{"formula": "WSSe", "sg": "R3m, no. 160", "case": "two-dimensional crystal, 1 monolayer", "xc": "hybrid DFT (HSE06)", "remark": "doubtful", "CBM depth below vacuum [eV]": 3.80}
{"formula": "chalcopyrite CdGeP2", "xc": "HSE06@PBE", "calculated band gap [eV]": 1.64, "measured": "band gap 1.8 eV"}